DFT results

monoclinic InAl4PAs4 [#8] by PET-OMAD-S+D3(BJ) (machine-learned potential) (remark: without LO-TO splitting) => highest optical phonon frequency at Γ 424 cm-1
trigonal CdZn7S7Se [#156] by DD-r²SCANH => theoretical largest energy gap near the Fermi level 2.357 eV, theoretical energy of the lowest unoccupied state relative to the highest occupied state 2.357 eV
gallium-III by HSE06 => cell volume per atom 18 Å³/atom [observed: Ga (Cmcm): volume = 18.68 Å³/atom (257 K, diffraction)]
SnGeSi4 [I-4m2], Bi substituting for Sn, 1 in 5 by r2SCAN => a-axis lattice constant 3.994 Å, cell length c 17.17 Å, avg. dopant–NN distance (4 neighbors) 2.665 Å, change in cell volume per atom 0.476 %
hexagonal Ca3ZnAl3Ge2 [#189], (10-10)-oriented surface, 18.1 Å thick film by HSE06 => near-Fermi-level density of states (DOS, window half-width ≈ 0.2 eV) 0.268 states/eV per atom
Ir3Ni [Pmmm], (110) surface, 8.7 Å film by TM => WF 5.4 eV
wadsleyite (magnesium orthosilicate), lead-for-silicon substitution (Pb_Si), 1 of 8 replaced by rMS-RPBEl (remark: doubtful: it includes the strain energy of another functional's geometry) => substitution energy 6.9 eV
ReO2F3 [P21/c], W substituting for Re, 1 in 8 by LDA => M_tot per cell 1 μ_B, maximum site-projected spin moment 0.654 μ_B
cubic La4Ge3 [#220], neutral lanthanum self-interstitial (La_i), in the lanthanum-rich limit, using a cell of 28 atoms by r2SCAN => formation enthalpy 2.1 eV
monoclinic Cd3ZnS3Te [#8], (010)-oriented surface, 6.2 Å thick film by r2SCAN => E_vac − E_VBM 6.1 eV
monoclinic InGa2P3 [#5] by r2SCAN => E_f -0.5 eV per atom
monoclinic Pd5AuAl6 [#10], neutral aluminum vacancy (V_Al) (next to 6 Al, 2 Au and 6 Pd), 24-atom supercell, elemental reference states by LDA (remark: doubtful: it includes the strain energy of another functional's geometry) => formation enthalpy 1.9 eV
ScPo [P63/mmc] by BEEF-vdW => near-Fermi-level density of states (DOS, window half-width ≈ 0.2 eV) 0.991 states/eV per atom
monoclinic ordered Ga0.6Al0.4As [#8], silicon-for-arsenic substitution (Si_As) (site 1 of 5), 1 of 15 replaced by PBEsol+D3 => theoretical largest energy gap near the Fermi level 0.585 eV, theoretical energy of the lowest unoccupied state relative to the highest occupied state 0.000 eV [observed: Ga0.6Al0.4As (alloy, F-43m): band gap = 1.92 eV (film, 296 K, band-edge photoluminescence peak energy, composition by AES)]
orthorhombic Ca5InSi2 [#69], neutral calcium antisite on the indium site (Ca_In), 32-atom supercell, elemental reference states by PBEsol => formation enthalpy 2.1 eV
alpha-PbO2-type SnO2 [Pbcn], Re substituting for Sn, 1 in 8 by HSE06 => theoretical largest energy gap near the Fermi level 1.730 eV, theoretical energy of the lowest unoccupied state relative to the highest occupied state 1.195 eV, M_tot per cell 3 μ_B [observed: SnO2 (Pbcn): band gap = 3.74 eV (film, optical transmission)]